Al<sub>6</sub>PAs<sub>5</sub> (P-4m2) was studied in GFN1-xTB (tight binding), where its volume equals 21.6 A^3/atom.
Within PET-OMat-S (machine-learned potential), hexagonal MnCoGe ((10-10) in-plane biaxial strain of +1.6%) is found to have a volume of 12.6 A^3/atom.
Within PET-OMAD-S (machine-learned potential), Cu<sub>2</sub>ZnSnSe<sub>2</sub>S<sub>2</sub> (Fmm2) (1:1 superlattice) is found to have a volume of 20.9 A^3/atom.
Ba2RhNbO6 (Fm-3m) was studied in PET-MAD-S 1.6 (machine-learned potential), where its volume equals 13.3 A^3/atom.
Within MACE-MPA-0 (machine-learned potential), In<sub>2</sub>Ga<sub>3</sub>As<sub>4</sub>P (Cm) is found to have a volume of 25.4 A^3/atom.
Within vdW-DF3-opt2, HgAlSBr (P3m1) is found to have a volume of 27.3 A^3/atom.
Ga<sub>2</sub>Se<sub>2</sub>Te (I4<sub>1</sub>md) (uniaxially strained by -3% along [001]) was studied in HSE06 hybrid DFT, where its volume equals 28.8 A^3/atom. As measured, unstrained Ga2Se2Te (I41md) has a volume of 28.26 Å³/atom (diffraction).
Cs<sub>4</sub>BeSb<sub>2</sub> (R-3m) was studied in r2SCAN+D3(BJ)-ATM, where its volume equals 49.8 A^3/atom.
Within r2SCAN meta-GGA, Al<sub>3</sub>GaTe<sub>6</sub> (P1) is found to have a volume of 32.6 A^3/atom.
Mg2Zn3Se5 (I4/mmm) was studied in r2SCAN meta-GGA, where its volume equals 19.5 A^3/atom.
In<sub>4</sub>HgSeTe<sub>2</sub> (P2/m) (at a pressure of 1 GPa) was studied in PET-MAD-S 1.6 (machine-learned potential), where its volume equals 27.5 A^3/atom.
ZrScRh<sub>10</sub> (C2/m) (uniaxially strained by -0.75% along [100]) was studied in PET-OMAD-S (machine-learned potential), where its volume equals 14.3 A^3/atom.